r2SCAN+rVV10 gives hexagonal AuZn intermetallic (P-6m2, hexagonal) a mean density of states in a window of roughly ±0.2 eV centred on EF of 0.364 states/eV per atom.
HSE06 hybrid DFT gives tetragonal BaCuF4 (barium copper fluoride) (P4/mbm, tetragonal) a theoretical density of 4.636 g cm⁻³, an average nearest-neighbour interatomic distance of 2.025 Å, a length of lattice vector a of 5.940 Å, a cell parameter along the c axis of 5.622 Å and an average distance from the Ba site to its 6 nearest neighbors of 2.678 Å.
HSE06 hybrid DFT predicts that tetragonal Nb5Ru intermetallic (P4/mmm, tetragonal) (uniaxially strained by -0.8% along [100]) has a mean density of states in a window of roughly ±0.2 eV centred on EF of 0.662 states/eV per atom, an energy difference ΔE with respect to the unstrained lattice of 0.713 meV/atom and a uniaxial normal stress (compression negative) of -1.354 GPa.
PET-OMat-S (machine-learned potential) gives chalcopyrite CuGaSe2 (I-42d, tetragonal) (+0.5% equibiaxial strain in (100)) a frequency of the lowest Γ-point optical mode (negative values denote imaginary frequencies) of 59.37 cm⁻¹.
DFT (PBEsol) predicts that trigonal SnGeC6 (P3m1, trigonal) has a calculated energy gap of 0.0 eV.
HSE06 hybrid DFT predicts that monoclinic Mg2Hf2AsP3 (Pm, monoclinic) has an enthalpy of formation of -1.0 eV atom⁻¹.
SCAN+rVV10 predicts that tetragonal Sc2HfAlC (scandium hafnium aluminum carbide) (P4/mmm, tetragonal) has an average volume per atom of 18 Å3/atom.
DD-RSH-CAM+SOC gives Ba2LaNbO6 (C2/m) (+2% uniaxial strain along [010], other dimensions held) a calculated min. direct gap of 5.789 eV.
HSEsol+SOC gives MgCuGa (P-62m) a mean density of states in a window of roughly ±0.2 eV centred on EF of 0.252 states/eV per atom.
r2SCAN meta-GGA gives tetragonal CdIn2SnN4 (cadmium indium tin nitride) (I-42m, tetragonal) an average volume per atom of 16 Å3/atom.
r2SCAN+D4 gives monoclinic Ga4AlAs3N2 (C2, monoclinic) (remark: doubtful: it includes the strain energy of another functional's geometry) an enthalpy of formation of -0.5 eV atom⁻¹.
DFT (PBEsol) predicts that tetragonal ZrNbSb (zirconium niobium antimonide) (I4/mmm, tetragonal) (-2% equibiaxial strain in (100)) has a frequency of the lowest Γ-point optical mode (negative values denote imaginary frequencies) of 84.11 cm⁻¹.
HSE06 hybrid DFT predicts that rhombohedral SrCaPt3Zn intermetallic (R3m, rhombohedral) (at p = 5 GPa) has a mean density of states in a window of roughly ±0.2 eV centred on EF of 0.225 states/eV per atom.
DFT (PBEsol) predicts that tetragonal WGe2 (tungsten germanide) (I4/mmm, tetragonal) (uniaxially strained by -0.75% along [100]) (remark: without LO-TO splitting) has a maximum zone-center phonon frequency (no LO-TO splitting) of 269 cm⁻¹.
HSE06 hybrid DFT predicts that Sr4Cd4SiGe3 (I4mm) has a frequency of the lowest Γ-point optical mode (negative values denote imaginary frequencies) of 68.77 cm⁻¹.
rVV10 gives SnSeS4 (P2/m) (remark: without LO-TO splitting) a maximum zone-center phonon frequency (no LO-TO splitting) of 321 cm⁻¹.
vdW-DF3-opt1 predicts that tetragonal LiNbO3 (lithium niobium oxide) (P4mm, tetragonal) has an average volume per atom of 12 Å3/atom. Experiment gives LiNbO3 (R3c) a volume of 10.63 Å³/atom (293 K, diffraction).
HSE06 hybrid DFT predicts that cubic MnPd2Ga intermetallic (Fm-3m, cubic) has a mean density of states in a window of roughly ±0.2 eV centred on EF of 0.347 states/eV per atom, a spin polarization near EF of -13.41 % and a maximum spin magnetic moment on a single atom of 4.431 Bohr magnetons.
r2SCAN meta-GGA gives Y2HfN (Immm) (remark: without LO-TO splitting) a maximum zone-center phonon frequency (no LO-TO splitting) of 464 cm⁻¹.
r2SCAN-L predicts that hexagonal Nb2Ga intermetallic (P-62m, hexagonal) has a calculated energy gap of 0.0 eV.
optB88-vdW+U predicts that monoclinic Mg3Zn2S3Se2 (Cm, monoclinic) (remark: doubtful) has a hole eff. mass (directional harmonic avg.) of 0.555 mₑ.
MACE-MPA-0 (machine-learned potential) predicts that trigonal GaSbTeO6 (P312, trigonal) has a frequency of the lowest Γ-point optical mode (negative values denote imaginary frequencies) of 41.91 cm⁻¹.
rigid-ion Morse (force field) predicts that LiNbO3-type MgTiO3 (R3c, rhombohedral) has a C44 of 97.92 GPa, a Poisson's ratio (Voigt–Reuss–Hill average) of 0.274, a polycrystalline longitudinal sound velocity of 9.265 km/s, a polycrystalline shear wave velocity of 5.170 km/s and a ΘD (elastic) of 788.0 K. As measured, MgTiO3 (R-3) has a Debye temperature of 687 K (from elastic constants, from the density and sound velocities measured by Liebermann). As measured, MgTiO3 (ilmenite structure, R-3) has a longitudinal speed of sound of 8.38 km/s (polycrystal) and a transverse speed of sound of 4.49 km/s (polycrystal).
DFT-LDA gives cubic Sn3Si5 (tin silicide) (P-43m, cubic) a B0 of 73 GPa.